DFT results

r2SCAN run on orthorhombic ordered TiSi0.75Ge0.25 in Fmmm, orthorhombic, under uniaxial strain of +1.2% in the [001] direction finished: cell volume per atom = 14.9 Å³ per atom
MACE-MPA-0 (machine-learned potential) run on monoclinic CuGaSeTe in Cc, monoclinic finished: cell volume per atom = 25.4 Å³ per atom
PBEsol run on ReMn5Pt2 in Amm2 finished: cell volume per atom = 12.1 Å³ per atom
MACE-MPA-0 (machine-learned potential) run on tetragonal TaAs in I4_1md, tetragonal finished: cell volume per atom = 17.5 Å³ per atom
PBEsol run on cubic LaAlO3 in Pm-3m, -3% uniaxial strain along [111] finished: cell volume per atom = 10.6 Å³ per atom [expt.: unstrained LaAlO3 (Pm-3m): volume = 11.11 Å³/atom (diffraction)]
MACE-MPA-0 (machine-learned potential) run on MnFe3 in Pm-3m finished: cell volume per atom = 11.0 Å³ per atom
PBE run on orthorhombic TaNbO5 in Pmm2, orthorhombic, under uniaxial strain of -1% in the [001] direction finished: cell volume per atom = 12.8 Å³ per atom
r2SCAN run on cubic HfTe2 in Pa-3, cubic finished: cell volume per atom = 29.8 Å³ per atom
PBEsol run on orthorhombic ordered Ge0.5Sn0.5O2 in Pmmm, orthorhombic finished: cell volume per atom = 10.9 Å³ per atom
PBEsol run on orthorhombic CrAl2B2 in Imm2, orthorhombic finished: cell volume per atom = 11.4 Å³ per atom
LDA run on hexagonal Al2NP in P-6m2, hexagonal finished: cell volume per atom = 19.1 Å³ per atom
PBE run on orthorhombic Mg2HfZrO6 in Amm2, orthorhombic, under 12 GPa finished: cell volume per atom = 13.0 Å³ per atom
LDA run on Co2PF in R-3m, at 4 GPa finished: cell volume per atom = 9.6 Å³ per atom
PBE+U run on tetragonal Cd2FeGeO5 in P4/nmm, tetragonal finished: cell volume per atom = 13.5 Å³ per atom
PET-OMat-S (machine-learned potential) run on HfZr2TiN4 in Pmm2, +2% uniaxial strain along [100] finished: cell volume per atom = 11.6 Å³ per atom
PBEsol run on monoclinic AuCr2GaO4 in C2/m, monoclinic, (001) biaxial strain, ε = +1% (remark: not the ground state) finished: cell volume per atom = 11.6 Å³ per atom
PBEsol run on rhombohedral ordered Ge0.4Si0.6 in R-3m, rhombohedral finished: cell volume per atom = 21.0 Å³ per atom
PBE run on rhombohedral Li2TaNbO6 in R3, rhombohedral, (0001) biaxial strain, ε = +2.4% finished: cell volume per atom = 12.0 Å³ per atom
PBEsol run on marcasite FeTe2 in Pnnm finished: cell volume per atom = 20.3 Å³ per atom [expt.: volume = 21.44 Å³/atom (diffraction)]
PET-OMat-S (machine-learned potential) run on Mo6PtAl in Pm-3, +1.5% uniaxial strain along [110] finished: cell volume per atom = 15.6 Å³ per atom
PET-OMAD-S (machine-learned potential) run on trigonal SiC in P3m1, trigonal finished: cell volume per atom = 10.3 Å³ per atom [expt.: SiC (R3m): volume = 10.33 Å³/atom (diffraction)]
PBEsol run on zinc-blende BeSe in F-43m, -1% uniaxial strain along [110] finished: cell volume per atom = 16.8 Å³ per atom
MEAM (force field) run on cubic Fe in Fm-3m, cubic, (110) biaxial strain, ε = +3% finished: cell volume per atom = 12.0 Å³ per atom [expt.: unstrained Fe (Fm-3m): volume = 11.58 Å³/atom (diffraction)]
PBE run on NbW2MoSi8 in P2/m finished: cell volume per atom = 13.9 Å³ per atom
LDA run on rhombohedral ordered Ge0.9Si0.1 in R3m, rhombohedral, (0001) biaxial strain, ε = +2.4% finished: cell volume per atom = 22.8 Å³ per atom
PBEsol run on orthorhombic Ti5Nb in Pmm2, orthorhombic finished: cell volume per atom = 16.7 Å³ per atom
MS2 run on purple plague (AuAl2) in Fm-3m finished: cell volume per atom = 18.1 Å³ per atom [expt.: volume = 18.00 Å³/atom (diffraction)]
PBEsol run on trigonal WTeMoO9 in P3m1, trigonal finished: cell volume per atom = 13.5 Å³ per atom
SevenNet-0 (machine-learned potential) run on monoclinic ordered Rb0.4K0.6Cl in C2/m, monoclinic, (010) biaxial strain, ε = +1.2% finished: cell volume per atom = 30.2 Å³ per atom
PBE run on orthorhombic Ga5P2Bi3 in Imm2, orthorhombic, (100) biaxial strain, ε = -3% finished: cell volume per atom = 26.7 Å³ per atom
PET-OMat-S (machine-learned potential) run on tetragonal Li2Cu2TiS4 in I-42m, tetragonal finished: cell volume per atom = 18.2 Å³ per atom
rev-vdW-DF2 run on Pb8SSe7 in Amm2, +1% uniaxial strain along [100] finished: cell volume per atom = 29.3 Å³ per atom